AuS (gold monosulfide) (C2/m, #12) ((100) plane strained biaxially by -0.75%) was studied in HSE06+D3, where its calculated E_g^dir equals 2.264 eV, its elastic strain energy equals 0.728 meV atom⁻¹ and its mean biaxial stress (tension positive) equals -0.659 GPa. Within r2SCAN, VCrNi8 (P4/m, #83) ((001) plane strained biaxially by -2.4%) is found to have a lattice strain Δd/d_0 of the (001) planes of 3.017 %. SrPt5 (P6/mmm, #191) was studied in r²SCAN+rVV10+SOC, where its calculated band gap E_g equals 0.00 eV. Within HSE06, HfS2 (hafnium disulfide) (Pnma, #62) is found to have a mean atomic volume of 17.7 Å3/atom. Within PBEsol, NaSnAlF6 (P1, #1) is found to have a static dielectric constant κ of 16.8. Within WC, BaGeP (P-6m2) is found to have a calculated band gap E_g of 0.00 eV. HfZr2Pt3Ga3 (Amm2, #38) was studied in PET-OMAD-S (machine-learned potential), where its E_f equals -1.00 eV/atom. In the lab, unstrained Ti (P63/mmc) shows a volume of 17.66 Å³/atom (diffraction). Within PBEsol, alpha-titanium (uniaxially strained by -1% along [11-20]) is found to have a mean atomic volume of 16.7 Å3/atom.